## γ-TiCu, under biaxial strain of +2.25% in the (001) plane
EAM (force field) results
elastic strain energy: 3.326 meV/atom
mean biaxial stress (tension positive): 1.533 GPa

## CaSrZr2O6 (space group Cmmm)
MACE-MPA-0+D3(BJ) (machine-learned potential) results
bulk modulus B0: 154 GPa

## bct Si (space group I4/mmm)
r2SCAN meta-GGA results
mean atomic volume: 21 Å3/atom
experiment: Si (Fd-3m): volume = 20.02 Å³/atom (diffraction)

## Pb₃Ge₂Te₅ (space group R3̄m), under biaxial strain of +1% in the (101̄0) plane
PET-OMat-S (machine-learned potential) results
mean atomic volume: 32 Å3/atom

## Mn₂AlB₂ MAB phase, -0.8% [100] uniaxial strain
DFT (PBE) results
magnetic moment per atom: 0.2 μ_B/atom

## titanium platinum nickel silicide (TiPt₂NiSi₄) (space group Pm), under biaxial strain of +1.6% in the (010) plane
DFT (PBEsol) results
mean atomic volume: 15 Å3/atom

## CdZn₃S₂Te₂ (space group P4̄m2), under biaxial strain of +1.6% in the (001) plane
CHGNet 0.3.0 (machine-learned potential) results
remark: doubtful: it relaxed to a cell whose proportions differ from the given one's by over 8%
elastic strain energy: 1.045 meV/atom
mean biaxial stress (tension positive): 0.359 GPa

## KCsClI (space group P4/mmm), at 1 GPa
WC results
remark: doubtful
hole conductivity effective mass (directional harmonic mean): 0.866 m₀

## ordered Sc₀.₆Al₀.₄N (space group I4/mmm)
DFT (PBEsol) results
ρ: 4.210 g/cc
average nearest-neighbor distance ⟨dNN⟩: 2.111 Å
length of lattice vector a: 3.076 Å
lattice parameter c: 21.59 Å
average nearest-neighbor distance at the 6-coordinate Al site: 2.153 Å

## ε-InSe, under biaxial strain of +3% in the (0001) plane
PBE+D3(BJ) results
elastic strain energy: 10.29 meV/atom
mean biaxial stress (tension positive): 1.931 GPa

## InAlP2 (space group P3m1)
r2SCAN meta-GGA results
length of lattice vector a: 4.007 Å
lattice parameter c: 6.608 Å
ρ: 3.682 g/cc
average nearest-neighbor distance ⟨dNN⟩: 2.415 Å

## barium strontium titanium oxide (Ba₂SrTi₃O₉) (space group Cmmm), under biaxial strain of +1% in the (001) plane
rigid-ion Morse (force field) results
elastic strain energy: 1.674 meV/atom
mean biaxial stress (tension positive): 2.113 GPa

## Ba2CoZnS4 (space group P4/mmm)
r2SCAN meta-GGA results
near-Fermi-level density of states (DOS, window half-width ≈ 0.2 eV): 0.314 states/eV per atom
spin polarization near EF: -66.90 %

## Co-Ag-Al compound CoAgAl (space group I4mm), uniaxial strain ∥ [001]: +1.6%, transverse dimensions constant
DFT (PBE) results
remark: doubtful
near-Fermi-level density of states (DOS, window half-width ≈ 0.2 eV): 0.502 states/eV per atom

## Tl-Ga-Bi compound TlGaBi₂ (space group P4/mmm), under biaxial strain of -1% in the (001) plane
DFT (PBEsol) results
relative change in the (001) interplanar spacing: 1.407 %

## ordered Si₀.₅Ge₀.₅ (space group P6₃/mmc), -1.2% [112̄0] uniaxial strain
PET-OMat-S (machine-learned potential) results
remark: without LO-TO splitting
ω_max(Γ): 460 cm-1
experiment: Si0.5Ge0.5 (diamond-type random alloy, Fd-3m): highest zone-centre phonon = 490 cm⁻¹ (film, 300 K, Raman scattering)

## CsCl-type TiNi, at 9 GPa
DFT (PBEsol) results
near-Fermi-level density of states (DOS, window half-width ≈ 0.2 eV): 1.311 states/eV per atom
average Fermi velocity: 3.610 10⁵ m/s

## Mg-Cu-Au compound Mg₂Cu₃Au (space group R3̄m)
SevenNet-0 (machine-learned potential) results
bulk modulus B0: 100 GPa

## Ni5CuAl6 (space group Cmmm), +2.4% shear strain between [001] and [100]
DFT (PBEsol) results
average nearest-neighbor distance ⟨dNN⟩: 2.458 Å
shortest Cu nearest-neighbour distance: 2.478 Å
longest Cu bond length in the first coordination shell: 2.533 Å

## ordered Sn₂.₅Ge₀.₅C₂ (space group R3m)
PET-MAD-S 1.6 (machine-learned potential) results
remark: doubtful: it relaxed to a cell whose proportions differ from the given one's by over 8%
enthalpy of formation: 0.7 eV atom⁻¹

## scandium aluminum nitride (Sc₅AlN₆) (space group C2/m), under biaxial strain of +0.8% in the (001) plane
DFT (PBE) results
length of lattice vector a: 16.44 Å
lattice constant b: 3.169 Å
lattice parameter c: 5.444 Å
ρ: 4.173 g/cc
average nearest-neighbor distance ⟨dNN⟩: 2.200 Å
shortest Sc nearest-neighbour distance: 2.207 Å

## SnSSe, free-standing 2D crystal
vdW-DF-C09 results
remark: without LO-TO splitting
ω_max(Γ): 328 cm-1

## Sn2CGe (space group R3m)
DFT-LDA results
enthalpy of formation: 0.7 eV atom⁻¹

## NbSiC₂ (space group P3m1)
DFT (PBEsol) results
near-Fermi-level density of states (DOS, window half-width ≈ 0.4 eV): 0.358 states/eV per atom